DFT results

| Formula | Symmetry | Theory | Lattice parameter a [angstrom] | Unit cell dimension c [angstrom] | experimental value |
|---|---|---|---|---|---|
| platinum telluride PtTe | R-3m | DFT (PBEsol) | 3.957 | 19.91 | a = 3.958, c = 19.819 Å (295 K, powder X-ray diffraction) |
| W2PtCuAl8 intermetallic | P4/mmm | r2SCAN meta-GGA | 6.184 | 5.623 | - |